DFT results

La3TiO6 (P-1) / r²SCAN+U / volume per atom 14.7 Å³/atom
TiSn2As4 (P-3m1) / r²SCAN+rVV10 / volume per atom 25.6 Å³/atom
RbPd2F6 (Fd-3m) / DFT-r2SCAN / volume per atom 17.0 Å³/atom
KCuFe2S4 (Cc) / DFT-r2SCAN / volume per atom 23.7 Å³/atom
Pd3InAs3 (Pmn2_1) / r²SCAN+rVV10 / volume per atom 18.4 Å³/atom
Tl2InTaS5 (Pc) / DFT-r2SCAN / volume per atom 26.4 Å³/atom
In7Pa3O18 (P-1) / DFT-r2SCAN / volume per atom 13.1 Å³/atom
CsMn4NCl6 (Pm) / r²SCAN+U+rVV10 / volume per atom 24.5 Å³/atom
Li22PdTe12 (P-4m2) / DFT-r2SCAN / volume per atom 23.3 Å³/atom
Ni3GaP3 (Pmm2) / r²SCAN+rVV10 / volume per atom 15.0 Å³/atom
Li2ZnGe (F-43m) / DFT-r2SCAN / volume per atom 14.2 Å³/atom [experiment: volume 14.28 Å³/atom (diffraction)]
Ti5VNi4 (P4/m), spin-paired calculation / DFT-r2SCAN / volume per atom 13.6 Å³/atom